{"formula": "ilmenite NiTiO3", "case": "-1% uniaxial strain parallel to [0001]", "xc": "r2SCAN meta-GGA", "V/N [Å³ per atom]": 10, "experimental value": "unstrained NiTiO3 (R-3): volume 10.08 Å³/atom (diffraction)"}
{"formula": "Cd4ZnSeTe4", "sg": "R3m", "xc": "mBEEF", "remark": "doubtful: it includes the strain energy of another functional's geometry", "ΔEf [eV per atom]": -0.6}
{"formula": "tetragonal SrMgAg5", "sg": "I-4m2", "xc": "PET-MAD-S 1.6 (machine-learned potential)", "lowest q = 0 optical phonon frequency ν_opt (minus sign if imaginary) [cm⁻¹]": 67.62}
{"formula": "cubic ZrFePb2O6", "sg": "Fm-3m", "xc": "TM", "magnetic moment [Bohr magnetons per atom]": 0.2}
{"formula": "cubic Cs2PdF6", "sg": "Fm-3m", "case": "in the Fr2PdF6 lattice", "xc": "HSE06 hybrid DFT", "average nearest-neighbor distance [Å]": 2.224, "⟨d⟩ from the Cs site to its 12 NNs [Å]": 3.320}
{"formula": "orthorhombic TcPt3O6", "sg": "Cmmm", "xc": "SOGGA", "V/N [Å³ per atom]": 11}
{"formula": "monoclinic Pb2Cd2BeSe5", "sg": "Cm", "xc": "r2SCAN meta-GGA", "V/N [Å³ per atom]": 29}
{"formula": "C2H6Zn", "sg": "P21/c", "case": "at 8 GPa", "xc": "G0W0+BSE", "electron–hole binding energy of the lowest direct excitonic state [eV]": 0.724, "RI at 589 nm (incl. excitons)": 2.044}
{"formula": "monoclinic SbGa3P2As2", "sg": "Cm", "xc": "DFT-LDA", "ΔEf [eV per atom]": -0.1}
{"formula": "Pr2Ru2Al2C", "sg": "C2/m", "xc": "DFT (PBEsol)", "ΔEf [eV per atom]": -0.4}
{"formula": "orthorhombic Na2SnS2Te", "sg": "Imm2", "xc": "DFT (PBEsol)", "me* [m_0]": 0.27}
{"formula": "Co2AuSn", "sg": "P4/mmm", "case": "+2% biaxial strain in the (100) plane", "xc": "PET-OMat-S (machine-learned potential)", "lowest q = 0 optical phonon frequency ν_opt (minus sign if imaginary) [cm⁻¹]": 78.22}
{"formula": "1T-NbS2", "xc": "r2SCAN+D3(BJ)", "crystal density [g/cm3]": 4.533, "average nearest-neighbor distance [Å]": 2.471, "unit cell dimension a [Å]": 3.366, "unit-cell parameter c [Å]": 5.864, "closest interatomic contact involving niobium [Å]": 2.471, "experimental value": "NbS2 (P-3m1): a = 3.42, c = 5.938 Å (film, 293 K, synchrotron powder XRD); NbS2 (rhombohedral, R3m): density 4.4 g/cm³ (298 K)"}
{"formula": "monoclinic Ga6PAs5", "sg": "C2", "case": "+1% uniaxial strain parallel to [100]", "xc": "MVS", "me* [m_0]": 0.40}
{"formula": "monoclinic C16H10HgN4S4", "sg": "C2", "case": "at 3 GPa", "xc": "HSE06+D3", "longest S–neighbour distance in the first coordination sphere [Å]": 1.716, "volumetric strain [%]": -16.64}
{"formula": "Ta3WCo8", "sg": "R3m", "case": "spins ferromagnetic", "xc": "DFT (PBEsol)", "electronic DOS in a window of about ±0.4 eV centered on the Fermi energy [states/eV per atom]": 1.463, "spin polarization P close to the Fermi level [%]": -7.93, "largest on-site spin moment [μ_B]": 0.312}